Relaxed structures from a DFT study of K on Al's site in AlSb (F-43m)

They can include metastable forms and reference structures, such as a clean host or a free molecule. Learned potentials proposed many of the starting structures, and made any amorphous part.

A periodic cell (Al26KSb27, charge -2), relaxed in r2SCAN+rVV10 with forces of up to 0.17 eV/Å left:
54
Lattice="9.2372 0 -9.2372 0 9.2372 -9.2372 9.2372 9.2372 0" pbc="T T T"
Al 12.158 12.154 -18.438
Al 15.35 15.357 -18.227
Sb 10.414 10.479 -17.302
Sb 13.736 13.731 -16.945
Sb 16.915 16.934 -16.7
Al 12.131 9.33 -15.583
Al 9.276 12.156 -15.556
Al 15.374 12.312 -15.389
Al 12.313 15.358 -15.396
Al 9.226 6.153 -15.313
Al 6.148 9.233 -15.296
Sb 13.74 10.761 -13.973
Sb 10.763 13.736 -13.973
Sb 13.847 16.907 -13.857
Sb 10.809 7.729 -13.841
Sb 7.708 10.827 -13.816
Sb 16.93 13.835 -13.849
Al 9.488 15.363 -12.352
Al 9.247 3.154 -12.298
Al 6.164 6.146 -12.309
Al 12.38 6.248 -12.266
Al 3.178 9.236 -12.316
Al 9.245 9.248 -12.309
Al 15.373 9.5 -12.338
Al 12.321 12.313 -12.342
Al 6.225 12.405 -12.254
Sb 10.832 4.668 -10.766
Sb 7.708 7.699 -10.767
Sb 4.668 10.83 -10.763
Sb 10.794 10.788 -10.755
Sb 13.859 13.835 -10.783
Sb 11.008 16.944 -10.779
Sb 13.931 7.766 -10.711
Sb 16.963 10.983 -10.741
Sb 7.768 13.933 -10.706
Al 6.17 3.157 -9.224
Al 3.165 6.154 -9.243
Al 9.254 6.163 -9.221
Al 6.172 9.249 -9.225
Al 12.356 9.28 -9.189
Al 9.283 12.345 -9.194
Sb 4.64 7.73 -7.661
Sb 10.795 7.719 -7.679
Sb 7.727 10.79 -7.676
Sb 10.812 13.913 -7.661
Sb 7.708 4.669 -7.643
Sb 13.904 10.82 -7.646
Al 3.112 3.126 -6.121
Al 6.213 6.247 -6.091
Al 9.289 9.279 -6.114
Sb 4.662 4.682 -4.574
Sb 10.828 10.82 -4.564
Sb 7.765 7.767 -4.539
K 8.039 8.006 -1.192

A periodic cell (Al26KSb27), relaxed in r2SCAN+rVV10:
54
Lattice="9.2372 0 -9.2372 0 9.2372 -9.2372 9.2372 9.2372 0" pbc="T T T"
Sb 10.562 10.529 -17.146
Sb 13.742 13.71 -16.967
Sb 16.261 16.699 -16.286
Al 12.243 9.349 -15.471
Al 15.366 12.311 -15.376
Al 9.134 6.187 -15.212
Sb 10.742 13.716 -13.968
Sb 13.847 10.743 -13.864
Sb 13.852 16.791 -13.871
Sb 10.761 7.779 -13.844
Sb 7.708 10.913 -13.761
Sb 16.954 13.721 -13.758
Al 6.208 6.081 -12.266
Al 12.285 6.222 -12.299
Al 9.214 9.272 -12.285
Al 15.453 9.348 -12.257
Al 12.332 12.312 -12.348
Al 18.437 12.192 -12.184
Sb 11.411 16.711 -11.437
Sb 10.779 4.608 -10.793
Sb 7.706 7.694 -10.768
Sb 13.831 7.775 -10.773
Sb 10.749 10.849 -10.767
Sb 4.719 10.914 -10.761
Sb 13.945 13.727 -10.76
Sb 7.749 14.09 -10.723
Sb 17.123 10.542 -10.587
Al 3.255 6.19 -9.336
Al 6.194 9.273 -9.255
Al 15.526 12.199 -9.282
K 9.207 17.023 -9.253
Al 12.161 2.947 -9.213
Al 9.232 6.117 -9.243
Al 15.194 6.169 -9.156
Al 12.267 9.269 -9.234
Al 9.232 12.419 -9.242
Sb 10.702 14.108 -7.769
Sb 7.679 4.61 -7.696
Sb 10.759 7.693 -7.716
Sb 4.633 7.778 -7.711
Sb 7.713 10.849 -7.718
Sb 13.737 10.921 -7.737
Al 9.259 2.952 -6.311
Al 3.011 3.303 -6.226
Al 12.253 6.072 -6.222
Al 6.177 6.222 -6.185
Al 9.248 9.27 -6.201
Al 6 0.36 -6.028
Sb 10.752 10.914 -4.73
Sb 4.605 4.732 -4.63
Sb 7.704 7.777 -4.639
Al 9.32 6.173 -3.273
Al 3.227 0.349 -3.236
Al 6.2 3.299 -3.037

A periodic cell (Al26KSb27, charge +2), relaxed in r2SCAN+rVV10:
54
Lattice="9.2372 0 -9.2372 0 9.2372 -9.2372 9.2372 9.2372 0" pbc="T T T"
Al 12.22 12.203 -18.4
Al 15.452 15.449 -18.432
Sb 10.479 10.495 -17.237
Sb 13.836 13.836 -16.995
Sb 16.966 16.891 -16.76
Al 12.119 9.257 -15.564
Sb 13.697 10.784 -14.076
Sb 10.748 13.761 -14.088
Sb 13.925 16.967 -13.978
Sb 16.924 13.855 -13.876
Sb 10.84 7.707 -13.78
Sb 7.737 10.836 -13.785
Al 12.242 12.297 -12.457
Al 6.238 6.28 -12.387
Al 15.206 9.358 -12.444
Al 9.324 15.214 -12.408
Al 9.27 9.257 -12.294
Al 9.26 3.2 -12.232
Al 12.374 6.189 -12.216
Al 3.249 9.154 -12.248
Al 6.192 12.33 -12.204
Sb 16.261 11.455 -11.142
Sb 13.754 13.985 -11.014
Sb 11.423 16.238 -11.02
Sb 7.732 7.729 -10.755
Sb 10.809 10.817 -10.775
Sb 10.812 4.661 -10.671
Sb 13.911 7.777 -10.719
Sb 4.651 10.759 -10.677
Sb 7.761 13.885 -10.709
Al 9.241 6.211 -9.192
Al 6.213 9.23 -9.184
Al 12.327 9.296 -9.215
Al 9.274 12.308 -9.203
Al 5.968 3.339 -9.033
Al 3.201 6.051 -8.837
Sb 10.789 7.759 -7.678
Sb 7.707 4.706 -7.614
Sb 4.73 7.726 -7.554
Sb 7.745 10.776 -7.65
Sb 13.817 10.82 -7.618
Sb 10.791 13.717 -7.523
Al 9.243 2.912 -6.333
Al 6.253 0.124 -6.156
Al 12.344 6.17 -6.223
Al 6.146 12.339 -6.209
Al 0.107 6.179 -6.084
Al 9.267 9.255 -6.092
Al 6.211 6.175 -5.973
Al 3.08 2.997 -5.918
Sb 4.644 4.611 -4.493
Sb 7.76 7.759 -4.476
Sb 10.745 10.675 -4.379
K 8.865 8.89 -1.259

A periodic cell (Al26KSb27, charge -1, atomic moments summing to 0.5 μB), relaxed in r2SCAN+rVV10:
54
Lattice="9.2372 0 -9.2372 0 9.2372 -9.2372 9.2372 9.2372 0" pbc="T T T"
Sb 10.563 10.56 -17.132
Sb 13.711 13.74 -16.954
Sb 16.251 16.441 -16.25
Al 12.25 9.358 -15.473
Al 15.368 12.342 -15.378
Al 9.208 6.108 -15.235
Sb 10.767 13.803 -13.956
Sb 10.775 7.764 -13.861
Sb 13.849 10.765 -13.863
Sb 13.872 17.013 -13.889
Sb 7.738 10.902 -13.83
Sb 16.946 13.748 -13.732
Al 12.335 12.352 -12.351
Al 6.158 6.181 -12.336
Al 12.303 6.218 -12.304
Al 9.225 9.281 -12.316
Al 15.46 9.361 -12.259
Al 18.423 12.209 -12.175
Sb 11.234 16.747 -11.228
Sb 10.775 4.631 -10.792
Sb 7.699 7.726 -10.787
Sb 13.859 7.764 -10.774
Sb 10.775 10.838 -10.787
Sb 4.666 10.899 -10.763
Sb 13.946 13.802 -10.79
Sb 7.741 14.003 -10.76
Sb 17.112 10.575 -10.579
Al 3.215 6.177 -9.308
Al 6.176 9.288 -9.259
Al 15.519 12.259 -9.32
Al 12.156 2.967 -9.201
Al 15.224 6.1 -9.205
Al 9.238 6.168 -9.249
Al 12.305 9.283 -9.233
Al 9.245 12.386 -9.245
K 9.078 17.118 -9.129
Sb 7.699 4.637 -7.709
Sb 10.773 7.728 -7.709
Sb 4.629 7.773 -7.71
Sb 7.706 10.845 -7.708
Sb 13.822 10.905 -7.75
Sb 10.762 14.006 -7.746
Al 9.309 3.014 -6.298
Al 3.066 3.218 -6.196
Al 6.187 6.229 -6.185
Al 12.316 6.177 -6.167
Al 9.257 9.29 -6.176
Al 6.13 0.241 -6.141
Sb 10.761 10.901 -4.668
Sb 4.627 4.715 -4.629
Sb 7.71 7.773 -4.627
Al 3.173 0.227 -3.177
Al 9.308 6.181 -3.208
Al 6.193 3.217 -3.067

A periodic cell (Al26KSb27, charge +1, atomic moments summing to 0.5 μB), relaxed in r2SCAN+rVV10:
54
Lattice="9.2372 0 -9.2372 0 9.2372 -9.2372 9.2372 9.2372 0" pbc="T T T"
Sb 10.545 10.605 -17.165
Sb 13.742 13.704 -16.961
Sb 16.261 16.677 -16.288
Al 12.216 9.337 -15.493
Al 15.362 12.292 -15.378
Al 9.148 6.171 -15.218
Sb 10.749 13.711 -13.966
Sb 10.754 7.782 -13.853
Sb 13.845 10.725 -13.865
Sb 13.859 16.742 -13.876
Sb 7.705 10.903 -13.759
Sb 16.942 13.715 -13.765
Al 12.331 12.293 -12.35
Al 12.302 6.24 -12.316
Al 9.217 9.272 -12.285
Al 9.256 2.993 -12.198
Al 6.227 6.074 -12.248
Al 15.468 9.331 -12.241
Sb 11.414 16.678 -11.444
Sb 10.791 4.654 -10.799
Sb 7.706 7.706 -10.767
Sb 13.841 7.777 -10.766
Sb 10.752 10.841 -10.767
Sb 4.716 10.897 -10.767
Sb 13.939 13.722 -10.771
Sb 7.753 14.067 -10.718
Sb 17.121 10.642 -10.588
Al 12.169 2.974 -9.259
Al 3.248 6.176 -9.319
Al 6.192 9.272 -9.252
K 9.208 17.036 -9.258
Al 6.274 3.001 -9.222
Al 9.232 6.139 -9.243
Al 15.2 6.152 -9.169
Al 12.272 9.27 -9.234
Al 9.231 12.399 -9.241
Sb 10.698 14.083 -7.771
Sb 7.675 4.656 -7.681
Sb 10.759 7.704 -7.716
Sb 4.622 7.783 -7.717
Sb 7.711 10.839 -7.715
Sb 13.738 10.908 -7.724
Al 9.219 2.978 -6.303
Al 3.017 3.297 -6.215
Al 12.235 6.066 -6.24
Al 6.159 6.241 -6.169
Al 9.246 9.268 -6.197
Al 5.979 0.339 -5.999
Sb 10.763 10.897 -4.727
Sb 4.61 4.729 -4.627
Sb 7.708 7.778 -4.63
Al 3.258 0.321 -3.263
Al 9.303 6.154 -3.27
Al 6.196 3.289 -3.038

A periodic cell (Al26KSb27, charge +2), relaxed in r2SCAN+rVV10:
54
Lattice="9.2372 0 -9.2372 0 9.2372 -9.2372 9.2372 9.2372 0" pbc="T T T"
Al 15.313 15.246 -18.379
Sb 10.457 10.517 -17.244
Sb 13.631 13.785 -16.962
Sb 16.711 16.291 -16.299
Al 12.125 9.277 -15.596
Al 9.313 12.213 -15.504
Al 15.256 12.319 -15.464
Al 6.243 9.19 -15.228
Sb 13.63 10.799 -14.022
Sb 10.722 13.848 -13.9
Sb 16.708 13.991 -13.94
Sb 7.799 10.792 -13.811
Sb 13.75 16.991 -13.796
Sb 10.916 7.742 -13.738
Al 15.261 9.378 -12.509
Al 9.291 9.251 -12.257
Al 6.269 12.354 -12.268
Al 12.267 12.36 -12.339
Al 9.283 15.439 -12.293
Al 6.097 6.307 -12.238
Sb 16.565 11.473 -11.44
Sb 10.87 4.738 -10.752
Sb 13.845 13.874 -10.8
Sb 11.027 16.823 -10.816
Sb 7.722 7.754 -10.736
Sb 14.004 7.788 -10.705
Sb 10.827 10.803 -10.732
Sb 4.687 10.859 -10.722
Sb 7.771 13.912 -10.706
K 17.326 8.817 -9.728
Al 12.139 2.933 -9.22
Al 6.245 3.217 -9.204
Al 9.283 6.237 -9.223
Al 6.18 9.277 -9.198
Al 12.387 9.288 -9.206
Al 9.276 12.328 -9.2
Al 3.171 6.179 -9.106
Sb 7.798 4.688 -7.656
Sb 10.803 7.79 -7.684
Sb 14.093 10.704 -7.719
Sb 7.699 10.842 -7.663
Sb 10.948 13.733 -7.671
Sb 4.69 7.736 -7.626
Al 3.319 3.019 -6.141
Al 6.254 6.214 -6.097
Al 12.258 6.196 -6.135
Al 9.262 9.321 -6.148
Al 0.387 6.059 -6.018
Sb 4.747 4.636 -4.583
Sb 7.76 7.803 -4.565
Sb 10.853 10.838 -4.644
Al 0.213 3.352 -3.237
Al 3.1 0.147 -2.988
Al 3.271 6.202 -3.018

A periodic cell (Al26KSb27, charge +2), relaxed in r2SCAN+rVV10:
54
Lattice="9.2372 0 -9.2372 0 9.2372 -9.2372 9.2372 9.2372 0" pbc="T T T"
Sb 13.959 13.887 -16.928
Sb 16.807 16.945 -16.941
Sb 11.132 11.489 -16.157
Al 9.229 6.238 -15.438
Al 12.447 9.359 -15.149
Sb 10.728 7.778 -13.854
Sb 11.037 13.836 -13.869
Sb 13.963 16.938 -13.894
Sb 17.024 13.848 -13.824
Sb 7.559 10.797 -13.747
Sb 14.124 10.766 -13.675
Al 6.25 6.17 -12.324
Al 12.23 6.197 -12.315
Al 9.213 9.301 -12.288
Al 18.435 12.222 -12.204
Al 12.487 12.272 -12.233
Sb 11.037 16.229 -11.412
Sb 10.694 4.654 -10.758
Sb 13.816 7.718 -10.811
Sb 7.674 7.764 -10.752
Sb 10.791 10.819 -10.788
Sb 7.556 13.728 -10.792
Sb 4.358 10.685 -10.688
Sb 14.096 13.76 -10.744
Sb 17.249 10.513 -10.462
Al 9.21 12.308 -9.26
Al 12.415 15.22 -9.316
Al 12.257 3.232 -9.16
Al 9.192 6.208 -9.214
Al 6.085 9.259 -9.23
Al 12.307 9.253 -9.249
Al 15.561 12.145 -9.235
K 1.318 8.972 -8.891
Sb 7.577 4.714 -7.699
Sb 10.773 7.714 -7.713
Sb 4.466 7.76 -7.724
Sb 7.67 10.769 -7.723
Sb 13.786 10.837 -7.712
Sb 10.715 13.888 -7.75
Al 6.137 0.113 -6.222
Al 5.96 6.174 -6.173
Al 12.41 6.245 -6.243
Al 9.194 9.209 -6.196
Al 12.202 12.336 -6.172
Al 6.237 12.342 -6.127
Al 8.923 3.268 -5.98
Sb 7.599 7.673 -4.708
Sb 4.478 4.613 -4.605
Sb 10.684 10.75 -4.636
Al 8.931 5.957 -3.257
Al 12.247 9.157 -3.212
Al 5.89 3.012 -3.021
Al 6.377 9.227 -2.872
Al 6.153 6.207 -0.09

A periodic cell (Al26KSb27, charge +1, atomic moments summing to 0.5 μB), relaxed in r2SCAN+rVV10:
54
Lattice="9.2372 0 -9.2372 0 9.2372 -9.2372 9.2372 9.2372 0" pbc="T T T"
Al 12.234 12.249 -18.415
Sb 10.523 10.581 -17.209
Sb 13.841 13.875 -17.006
Sb 17.018 17.035 -16.988
Al 9.286 12.183 -15.51
Al 15.384 12.367 -15.45
Al 6.272 9.282 -15.407
Sb 13.711 10.786 -14.091
Sb 10.767 13.8 -14.019
Sb 16.968 13.968 -14.014
Sb 10.815 7.729 -13.851
Sb 13.922 16.962 -13.944
Sb 7.725 10.826 -13.815
Al 6.258 6.244 -12.402
Al 15.173 9.353 -12.417
Al 12.264 12.283 -12.443
Al 9.149 3.294 -12.3
Al 12.314 6.201 -12.261
Al 9.268 9.258 -12.321
Al 9.329 15.261 -12.348
Al 3.225 9.159 -12.241
Al 6.188 12.323 -12.228
Sb 16.174 11.513 -11.134
Sb 13.956 13.788 -10.987
Sb 11.372 16.307 -10.956
Sb 7.734 7.729 -10.771
Sb 10.802 10.808 -10.782
Sb 10.776 4.662 -10.709
Sb 13.859 7.761 -10.744
Sb 4.649 10.775 -10.688
Sb 7.747 13.875 -10.722
Al 9.246 6.22 -9.196
Al 15.445 6.228 -9.224
Al 6.221 9.237 -9.197
Al 12.312 9.288 -9.21
Al 9.285 12.319 -9.209
Al 3.325 5.954 -8.959
Al 6.072 3.204 -8.866
Sb 10.777 7.763 -7.652
Sb 7.743 10.795 -7.656
Sb 7.748 4.733 -7.559
Sb 4.732 7.705 -7.602
Sb 10.835 13.76 -7.581
Sb 13.776 10.773 -7.54
Al 2.913 9.259 -6.356
Al 12.347 6.174 -6.203
Al 0.08 6.268 -6.246
Al 9.255 9.278 -6.076
Al 6.206 6.205 -5.965
Al 3.043 3.026 -5.911
Sb 4.634 4.629 -4.501
Sb 7.753 7.78 -4.449
Sb 10.71 10.724 -4.357
K 9.026 9.175 -1.382

A periodic cell (Al26KSb27, charge -1, atomic moments summing to 0.5 μB), relaxed in r2SCAN+rVV10:
54
Lattice="9.2372 0 -9.2372 0 9.2372 -9.2372 9.2372 9.2372 0" pbc="T T T"
Sb 10.588 10.565 -17.164
Sb 13.778 13.809 -16.949
Sb 16.562 16.864 -16.561
Al 12.23 9.35 -15.472
Al 15.359 12.341 -15.377
Al 9.143 6.206 -15.287
Sb 10.75 13.706 -14.017
Sb 10.758 7.77 -13.85
Sb 13.845 10.749 -13.871
Sb 7.69 10.886 -13.805
Sb 16.925 13.81 -13.79
Sb 13.814 16.968 -13.833
Al 12.284 6.236 -12.286
Al 9.207 9.281 -12.302
Al 15.447 9.356 -12.251
Al 12.328 12.321 -12.349
Al 15.384 15.391 -12.308
Al 18.389 12.271 -12.204
Sb 11.5 16.374 -11.521
Sb 10.763 4.638 -10.777
Sb 7.681 7.718 -10.775
Sb 13.845 7.773 -10.76
Sb 10.756 10.835 -10.769
Sb 13.987 13.71 -10.765
Sb 4.641 10.889 -10.735
Sb 7.708 14.001 -10.729
Sb 17.129 10.584 -10.613
K 9.408 17.141 -9.489
Al 3.242 6.077 -9.275
Al 15.534 12.187 -9.268
Al 12.188 3.024 -9.169
Al 9.219 6.161 -9.235
Al 15.29 6.208 -9.151
Al 6.152 9.269 -9.245
Al 12.292 9.286 -9.216
Al 9.224 12.381 -9.229
Sb 7.679 4.623 -7.694
Sb 4.601 7.747 -7.706
Sb 10.759 7.719 -7.699
Sb 7.686 10.827 -7.699
Sb 13.794 10.889 -7.696
Sb 10.717 14.007 -7.713
Al 9.254 2.939 -6.325
Al 3.031 3.22 -6.168
Al 6.163 6.212 -6.169
Al 12.297 6.152 -6.17
Al 9.237 9.274 -6.164
Al 6.029 0.202 -6.038
Sb 4.6 4.716 -4.606
Sb 7.697 7.754 -4.61
Sb 10.722 10.896 -4.649
Al 9.262 6.067 -3.268
Al 3.093 0.226 -3.107
Al 6.161 3.216 -3.04

A periodic cell (Al26KSb27, charge -2), relaxed in r2SCAN+rVV10 with forces of up to 0.14 eV/Å left:
54
Lattice="9.2372 0 -9.2372 0 9.2372 -9.2372 9.2372 9.2372 0" pbc="T T T"
Al 15.254 15.257 -18.46
K 17.807 17.519 -18.093
Sb 10.564 10.645 -17.082
Sb 13.702 13.703 -16.954
Sb 16.087 16.102 -16.079
Al 12.252 9.369 -15.482
Al 15.387 12.329 -15.371
Al 12.347 15.412 -15.387
Sb 10.783 7.751 -13.891
Sb 13.846 10.765 -13.861
Sb 7.724 10.856 -13.879
Sb 10.776 13.874 -13.895
Sb 16.993 13.751 -13.754
Sb 13.795 17.037 -13.802
Al 15.411 15.424 -12.376
Al 12.337 6.239 -12.316
Al 9.24 9.281 -12.341
Al 15.475 9.385 -12.262
Al 12.346 12.366 -12.346
Al 9.361 15.486 -12.33
Al 9.251 3.025 -12.213
Sb 10.809 4.671 -10.783
Sb 7.704 7.736 -10.8
Sb 13.914 7.755 -10.765
Sb 10.798 10.82 -10.794
Sb 4.642 10.869 -10.789
Sb 13.902 13.898 -10.807
Sb 7.756 13.956 -10.792
Sb 10.859 17.027 -10.817
Sb 17.046 10.766 -10.644
Al 6.226 3.136 -9.313
Al 3.136 6.247 -9.344
Al 6.172 9.297 -9.261
Al 12.166 2.961 -9.219
Al 9.255 6.203 -9.245
Al 12.349 9.286 -9.235
Al 9.264 12.373 -9.248
Sb 10.828 13.954 -7.762
Sb 7.709 4.686 -7.692
Sb 10.806 7.742 -7.697
Sb 4.625 7.776 -7.713
Sb 7.724 10.828 -7.705
Sb 13.892 10.873 -7.737
Al 9.311 3.083 -6.238
Al 3.113 3.174 -6.191
Al 6.198 6.271 -6.163
Al 9.28 9.302 -6.151
Al 6.116 0.073 -6.126
Al 0.021 6.078 -6.078
Sb 4.65 4.712 -4.63
Sb 7.739 7.784 -4.591
Sb 10.816 10.875 -4.633
Al 3.075 0.086 -3.063
Al 6.199 3.168 -3.088

A periodic cell (Al26KSb27, charge -2), relaxed in r2SCAN+rVV10 with forces of up to 0.11 eV/Å left:
54
Lattice="9.2372 0 -9.2372 0 9.2372 -9.2372 9.2372 9.2372 0" pbc="T T T"
K 17.643 17.621 -18.176
Sb 10.555 10.619 -17.121
Sb 13.704 13.675 -16.979
Sb 16.089 16.091 -16.105
Al 12.257 9.356 -15.521
Al 12.35 15.384 -15.411
Sb 10.801 7.736 -13.923
Sb 7.726 10.83 -13.908
Sb 13.849 10.757 -13.902
Sb 10.771 13.859 -13.915
Sb 17.014 13.754 -13.808
Sb 13.779 17.003 -13.805
Al 9.251 9.259 -12.373
Al 12.349 12.348 -12.378
Al 15.425 15.401 -12.405
Al 15.483 9.381 -12.306
Al 9.362 15.471 -12.336
Sb 10.838 4.66 -10.813
Sb 7.716 7.713 -10.83
Sb 13.933 7.747 -10.797
Sb 4.649 10.836 -10.815
Sb 10.805 10.8 -10.824
Sb 7.753 13.932 -10.81
Sb 13.891 13.895 -10.842
Sb 10.803 17.024 -10.776
Sb 17.038 10.832 -10.745
Al 6.226 3.144 -9.35
Al 12.365 15.47 -9.365
Al 9.272 6.184 -9.278
Al 6.183 9.27 -9.288
Al 12.358 9.268 -9.265
Al 9.272 12.352 -9.274
Al 6.011 15.233 -9.245
Sb 13.912 10.853 -7.774
Sb 10.84 13.927 -7.785
Sb 7.721 4.671 -7.724
Sb 10.82 7.721 -7.724
Sb 4.632 7.753 -7.74
Sb 7.737 10.801 -7.734
Al 9.315 3.061 -6.267
Al 3.131 3.147 -6.222
Al 6.211 6.253 -6.191
Al 9.295 9.28 -6.177
Al 6.167 12.311 -6.167
Al 6.092 0.049 -6.128
Al 9.272 15.324 -6.132
Sb 4.667 4.688 -4.662
Sb 10.848 10.839 -4.661
Sb 7.752 7.767 -4.615
Al 6.205 3.141 -3.112
Al 3.124 6.226 -3.114
Al 3.054 0.038 -3.048
Al 0.056 3.046 -3.05
Al 2.935 2.931 -0.011

A periodic cell (Al26KSb27, charge -2), relaxed in r2SCAN+rVV10 with forces of up to 0.14 eV/Å left:
54
Lattice="9.2372 0 -9.2372 0 9.2372 -9.2372 9.2372 9.2372 0" pbc="T T T"
Sb 10.586 10.65 -17.091
Sb 13.717 13.702 -16.98
Sb 16.098 16.09 -16.094
Al 12.262 9.357 -15.496
Al 15.388 12.315 -15.394
Al 12.359 15.409 -15.412
Sb 10.79 7.733 -13.912
Sb 7.737 10.85 -13.898
Sb 13.858 10.751 -13.874
Sb 10.791 13.872 -13.916
Sb 16.988 13.724 -13.759
Sb 13.809 17.035 -13.829
Al 9.249 9.269 -12.363
Al 12.354 12.355 -12.368
Al 15.41 15.414 -12.395
Al 9.376 15.484 -12.354
Al 12.341 6.221 -12.334
Al 15.484 9.368 -12.273
Al 9.243 2.992 -12.214
Sb 10.878 17.027 -10.851
Sb 10.808 4.653 -10.805
Sb 7.708 7.727 -10.825
Sb 13.915 7.74 -10.783
Sb 10.805 10.809 -10.817
Sb 4.655 10.866 -10.811
Sb 13.911 13.88 -10.823
Sb 7.772 13.954 -10.814
Sb 17.06 10.716 -10.63
Al 3.142 6.239 -9.369
Al 6.236 3.113 -9.33
Al 9.258 6.192 -9.268
Al 6.176 9.286 -9.284
Al 12.353 9.275 -9.255
Al 9.27 12.362 -9.271
Al 12.181 2.958 -9.241
Al 6.037 15.258 -9.243
K 8.661 17.476 -8.818
Sb 13.895 10.86 -7.753
Sb 10.832 13.946 -7.785
Sb 7.716 4.673 -7.713
Sb 10.808 7.732 -7.719
Sb 4.629 7.766 -7.734
Sb 7.728 10.818 -7.73
Al 9.323 3.081 -6.253
Al 6.135 0.068 -6.151
Al 3.115 3.166 -6.212
Al 6.204 6.26 -6.187
Al 9.283 9.292 -6.174
Al 9.26 15.283 -6.08
Sb 4.657 4.701 -4.653
Sb 10.814 10.869 -4.654
Sb 7.745 7.773 -4.613
Al 3.092 0.09 -3.095
Al 6.212 3.165 -3.109

A periodic cell (Al26KSb27, charge +2), relaxed in r2SCAN+rVV10:
54
Lattice="9.2372 0 -9.2372 0 9.2372 -9.2372 9.2372 9.2372 0" pbc="T T T"
Sb 10.494 10.698 -17.211
Sb 13.74 13.684 -16.951
Sb 16.257 16.639 -16.286
Al 12.176 9.331 -15.53
Al 9.161 6.152 -15.228
Sb 10.763 13.698 -13.966
Sb 10.742 7.787 -13.868
Sb 13.845 10.703 -13.864
Sb 13.872 16.704 -13.886
Sb 7.7 10.895 -13.762
Sb 16.936 13.704 -13.768
Al 12.327 6.274 -12.336
Al 9.214 9.271 -12.292
Al 12.332 12.269 -12.35
Al 6.243 6.068 -12.239
Al 15.501 9.326 -12.207
Sb 11.414 16.63 -11.449
Sb 10.808 4.718 -10.809
Sb 7.702 7.716 -10.771
Sb 13.861 7.782 -10.752
Sb 10.756 10.824 -10.769
Sb 4.707 10.881 -10.779
Sb 13.936 13.719 -10.783
Sb 7.75 14.031 -10.714
Sb 17.145 10.762 -10.558
Al 3.234 6.157 -9.301
Al 6.184 9.272 -9.257
K 9.198 17.04 -9.267
Al 6.262 3.051 -9.153
Al 15.205 6.125 -9.175
Al 9.233 6.17 -9.242
Al 12.281 9.27 -9.23
Al 9.23 12.368 -9.242
Sb 10.693 14.047 -7.772
Sb 7.665 4.724 -7.663
Sb 10.767 7.714 -7.709
Sb 4.605 7.791 -7.728
Sb 7.71 10.82 -7.713
Sb 13.743 10.897 -7.712
Al 9.166 3.017 -6.299
Al 12.23 6.055 -6.251
Al 3.023 3.285 -6.205
Al 9.25 9.267 -6.189
Al 6.134 6.277 -6.142
Al 6.127 12.267 -6.139
Al 5.978 0.315 -5.992
Sb 10.775 10.878 -4.717
Sb 4.608 4.729 -4.626
Sb 7.721 7.784 -4.612
Al 3.277 0.278 -3.279
Al 9.288 6.123 -3.262
Al 0.085 3.036 -2.971
Al 6.184 3.277 -3.045
Al 2.936 3.006 -0.078

A periodic cell (Al26KSb27, charge +1, atomic moments summing to 0.5 μB), relaxed in r2SCAN+rVV10:
54
Lattice="9.2372 0 -9.2372 0 9.2372 -9.2372 9.2372 9.2372 0" pbc="T T T"
Al 12.237 12.237 -18.407
Al 15.443 15.452 -18.442
Sb 10.53 10.559 -17.211
Sb 13.846 13.852 -16.991
Sb 17.025 17.027 -16.988
Al 12.147 9.264 -15.562
Al 9.253 12.158 -15.538
Al 6.264 9.282 -15.429
Al 15.382 12.343 -15.429
Sb 13.723 10.767 -14.053
Sb 10.746 13.759 -14.042
Sb 16.956 13.93 -13.969
Sb 13.928 16.952 -13.97
Sb 10.806 7.713 -13.84
Sb 7.713 10.811 -13.818
Al 6.236 6.234 -12.396
Al 15.193 9.336 -12.382
Al 12.248 12.266 -12.44
Al 9.325 15.213 -12.353
Al 9.151 3.254 -12.259
Al 9.256 9.247 -12.318
Al 12.31 6.192 -12.246
Al 3.254 9.134 -12.244
Al 6.189 12.31 -12.219
Sb 16.202 11.462 -11.091
Sb 13.846 13.864 -10.984
Sb 11.434 16.223 -10.997
Sb 7.721 7.715 -10.769
Sb 10.792 10.793 -10.775
Sb 10.775 4.651 -10.694
Sb 13.855 7.746 -10.725
Sb 4.653 10.759 -10.676
Sb 7.746 13.856 -10.702
Al 9.235 6.209 -9.191
Al 6.226 9.227 -9.183
Al 12.306 9.279 -9.2
Al 9.283 12.299 -9.191
Al 5.994 3.253 -8.916
Al 3.261 5.995 -8.867
Sb 7.716 4.716 -7.58
Sb 4.738 7.714 -7.565
Sb 10.774 7.745 -7.647
Sb 7.747 10.775 -7.633
Sb 13.766 10.785 -7.548
Sb 10.802 13.74 -7.534
Al 12.337 6.148 -6.2
Al 0.042 6.252 -6.209
Al 9.264 9.256 -6.057
Al 6.212 6.188 -5.952
Al 3.043 3.01 -5.886
Sb 4.634 4.621 -4.485
Sb 7.76 7.758 -4.433
Sb 10.719 10.697 -4.333
K 9.078 9.106 -1.387
